Simulation summary

HSE predicts that InAl3PSb3 in R3m, No. 160 (ε = -3% along [11-20], all other strain components zero) (remark: without LO-TO splitting) has a maximum zone-center phonon frequency (no LO-TO splitting) of 436 cm-1. GGA-PBEsol gives Li2SnGeSe2S2 in Cm a static relative permittivity of 27.0. HISS predicts that NaLi3B2F10 in C2/m, No. 12 ((001) biaxial strain, ε = +1%) has a frequency of the lowest Γ-point optical mode (negative values denote imaginary frequencies) of -70.52 cm-1. HSE predicts that PdF3 (palladium(II,IV) fluoride) in R-3c, No. 167 (under +5.4% shear between [1-100] and [11-20]) has a calculated VBM–CBM gap of 0.00 eV. GGA-PBEsol predicts that GaN (gallium(III) nitride) (biaxially strained by +2% in the (10-10) plane, cell otherwise fixed) has an elastic strain energy of 11.28 meV atom⁻¹ and a half-trace of the in-plane stress tensor (compression negative) of 8.388 GPa. MACE-MPA-0 (machine-learned potential) predicts that Hf2N2Te in Immm, No. 71 has a bulk modulus B of 89 GPa. GAM predicts that NbWMo3 in Cmcm, No. 63 has a transverse acoustic velocity vT in polycrystalline form of 3.592 km s⁻¹ and a Debye temperature (elastic) of 469.6 K. TPSS predicts that CdGe3I8 in R-3m has a hole conductivity effective mass (directional harmonic mean) of 1.098 m_0. r²SCAN predicts that YScS4 in P-1, No. 2 has a cell volume per atom of 21.3 Å3/atom. r²SCAN gives TiHg2Cu3 in P-3m1, No. 164 an electronic density of states near the Fermi level (within about 0.2 eV) of 0.578 states/eV per atom. Experimentally, NbO (Pm-3m) has a band gap of 0 eV (a metal, no gap). HSEsol+SOC gives NbO (niobium(II) oxide) in Pm-3m, No. 221 a calculated VBM–CBM gap of 0.00 eV. r²SCAN gives Ba2ZrFeO6 in Fm-3m a calculated VBM–CBM gap of 0.00 eV. GGA-PBEsol predicts that Mg2Sc3AlO8 in R-3m, No. 166 has a bulk modulus B of 160 GPa. SevenNet-0 (machine-learned potential) gives BaTiAs2 in P6_3/mmc, No. 194 ((0001) biaxial strain, ε = +2.4%) an elastic strain energy of 6.204 meV atom⁻¹ and a half-trace of the in-plane stress tensor (compression negative) of 1.607 GPa. r²SCAN gives H4PF in P-43m, No. 215 a ⟨ε∞⟩ of 3.027, a polarization-averaged long-wavelength refractive index of 1.740 and a linear birefringence (e-ray index minus o-ray index) of 0.000. r²SCAN predicts that YSc2Ga3N6 in P-3m1 has a density of 5.985 g/cm³, a ⟨dNN⟩ of 2.203 Å, an a-axis lattice constant of 3.146 Å, a c-axis lattice parameter of 15.28 Å and an average of the 6 shortest interatomic distances from the Ga site of 2.173 Å. r²SCAN predicts that Cu2Se (cuprous selenide) in P4_32_12, No. 96 (remark: without LO-TO splitting) has a maximum zone-center phonon frequency (no LO-TO splitting) of 240 cm-1. BLYP gives Cs2NaRhF6 in Fm-3m, No. 225 a cell volume per atom of 18.1 Å3/atom. evGW0@r2SCAN gives AlScO3 in P21/m a calculated VBM–CBM gap of 7.30 eV. vdW-DF3-opt1 predicts that AlNbO4 (aluminium niobate) in F-43m, No. 216 has a cell volume per atom of 23.8 Å3/atom. rev-vdW-DF2 predicts that CTe2 in Pa-3 has a calculated minimum direct energy gap of 1.415 eV. RPA@r2SCAN gives BSe (boron monoselenide) in Fm-3m, No. 225 an E_form of 0.90 eV atom⁻¹. r²SCAN gives PbGe3 in I-42d, No. 122 (fixed SnGe3 cell) an electronic density of states near the Fermi level (within about 0.2 eV) of 0.031 states/eV per atom. GGA-PBEsol predicts that Ga3AlPN3 in Pm, No. 6 has an E_form of -0.54 eV atom⁻¹. HSE gives Y2SiAlC in P4/mmm, No. 123 an E_form of -0.49 eV atom⁻¹. Experimentally, CN6O (Pnma) at ambient pressure has a volume of 13.58 Å³/atom (150 K, diffraction). MACE-MPA-0+D3(BJ) (machine-learned potential) predicts that CN6O in Pnma, No. 62 (under 8 GPa) has a cell volume per atom of 10.5 Å3/atom. Experiment gives unstrained Zn2TiO4 (cubic inverse spinel, Fd-3m) an optical gap of 3.56 eV (direct Tauc plot, phase assigned within multiphase powder, diffuse reflectance Tauc plot). DSH predicts that Zn2TiO4 (dizinc titanate) in Pbam, No. 55 (fixed Zn2HfO4 cell) has a calculated minimum direct energy gap of 4.765 eV. GGA-PBEsol predicts that ordered Ta0.5Nb0.5V2 in F-43m, No. 216 (remark: without LO-TO splitting) has a maximum zone-center phonon frequency (no LO-TO splitting) of 366 cm-1. As measured, unstrained AgAlS2 (I-42d) has a band gap of 3.13 eV (single crystal, room-temperature gap). DD-PBE0 gives chalcopyrite silver aluminum disulfide (uniaxially strained by -2% along [001]) a calculated minimum direct energy gap of 3.420 eV. LDA predicts that Al3NPAs in Imm2, No. 44 has a cell volume per atom of 16.7 Å3/atom. Experiment gives Pd2Si (P-62m) a volume of 13.94 Å³/atom (diffraction). r2SCAN+rVV10 predicts that Pd2Si (dipalladium silicide) in Fm-3m, No. 225 has a cell volume per atom of 15.2 Å3/atom. HSE predicts that BaCaAg2Te2F2 in P4mm, No. 99 (under 3 GPa) has a calculated VBM–CBM gap of 2.38 eV.